Na2Zn2S3 (C2/c): theory against experiment

### Band gap
| source | value | notes |
|---|---|---|
| HSE06 hybrid DFT | 3.40 eV | calculated |
| r2SCAN meta-GGA | 2.82 eV | calculated |
| r2SCAN+rVV10 | 2.80 eV | calculated |
| lab | 3.6 eV | powder, diffuse reflectance |